Simulation summary

crystal & space group & system & measured & functional & theoretical direct band gap [eV] \\
\hline
zinc-blende ZnS & F-43m & +0.75% shear strain between [001] and [110] & unstrained ZnS (sphalerite, F-43m): band gap 3.7 eV (0 K) & GW (G0W0 from PBE) & 3.374 \\
Cs2FCl & R-3m & +1.2% biaxial strain in the (0001) plane & - & PBE & 5.049 \\
GeSb$_{2}$STe$_{3}$ & - & 2D slab, uniaxial ε = +0.8% along the shortest lattice translation & - & HSE06 & 0.709 \\
trigonal Al$_{3}$Ga$_{2}$YN$_{6}$ & P3m1, No. 156 & - & - & GLLB-SC & 3.655 \\
tetragonal Ga$_{2}$InP$_{3}$ & I$\bar{4}$m2, No. 119 & -3.6% [100] uniaxial strain & - & HSE06@PBE & 1.831 \\
rhombohedral Sn$_{3}$TiS$_{8}$ & R$\bar{3}$m, No. 166 & - & - & HSEsol & 1.340 \\
tetragonal MgGe$_{2}$O$_{3}$ & P4mm, No. 99 & - & - & r²SCAN & 1.836 \\
monoclinic SnZrGe$_{4}$Si$_{2}$O$_{16}$ & Cm, No. 8 & - & - & PBEsol & 2.060 \\
tetragonal Hf$_{2}$SnCaO$_{6}$ & P4/mmm, No. 123 & in the PbSnHf$_{2}$O$_{6}$ lattice & - & LDA & 2.758 \\
quartz-type GaPO$_{4}$ & - & (0001) biaxial strain, ε = +1.5% & unstrained GaPO4 (P3121): band gap 7.1 eV & HSE06@PBE & 6.388 \\
tetragonal TaYO$_{4}$ & P$\bar{4}$m2, No. 115 & - & TaYO4 (C2/c): band gap 5.0 eV (transmittance) & HSE06@PBE & 4.771 \\
SnPt2S3Se3 & P3m1 & - & - & PBE0@PBE & 2.058 \\